Computed values

crystal & space group & case & functional & remark & result & measured \\
\hline
CoIr2In3 & P-3m1 & - & DFT-PBEsol & - & net spin moment 0.14 μ_B/atom & - \\
ZrRuCoAl & F-43m & on the lattice of ZrRuCoGa & DFT-r2SCAN & - & N(E) within ~0.2 eV of E$_F$ 0.080 states/eV per atom; Hill shear modulus 107.7 GPa; Hill Young's modulus E$_H$ 272.8 GPa; elastic constant C$_{11}$ 350.7 GPa; elastic constant C$_{12}$ 117.0 GPa; elastic constant C$_{44}$ 102.0 GPa & - \\
TiTaWCo & F-43m & - & DFT (LDA) & - & calculated E$_{gap}$ 0.00 eV & - \\
LiCu$_2$InTiSe$_4$ & P$\bar{4}$2m & - & DFT-HSE06 & - & calculated E$_{gap}$ 2.05 eV & - \\
ordered Mo$_2$Si$_{0.5}$Ge$_{0.5}$ & Pmc2$_1$ & - & MACE-MPA-0 (machine-learned potential) & without LO-TO splitting & maximum zone-center phonon frequency (no LO-TO splitting) 274 cm^-1 & - \\
TaO2 & I41/a & +1.5% shear strain between [110] and [001] & DFT-HSE06 & - & calculated smallest direct gap 1.564 eV; elastic strain energy 0.880 meV atom⁻¹; τ 1.580 GPa & TaO2 (P42/mnm): band gap = 0.3 eV (film, spectroscopic ellipsometry) \\
Cu6Sn & R-3m & +1.5% biaxial strain in the (10-10) plane & GFN1-xTB (tight binding) & - & cell volume per atom 14.2 Å³ per atom & - \\
ZrTiO4 & P-421m & +1% uniaxial strain along [001] & DFT-PBEsol & - & cell volume per atom 11.6 Å³ per atom & - \\